Computed values

Experimentally, unstrained BaTiO3 (P4mm) has a volume of 12.81 Å³/atom (298 K, diffraction). Within MACE-MPA-0 (machine-learned potential), tetragonal BaTiO3 (-1% biaxial strain in the (100) plane) is found to have a volume of 13 Å3/atom.